Crystal	Symmetry	Functional	Remark	Highest zone-center phonon [cm⁻¹]	experiment
CuAu-ordered In₀.₅Ga₀.₅P	P-4m2	r2SCAN meta-GGA	without LO-TO splitting	346	In0.5Ga0.5P (alloy, F-43m): highest zone-centre phonon = 372 cm⁻¹ (infrared transmission)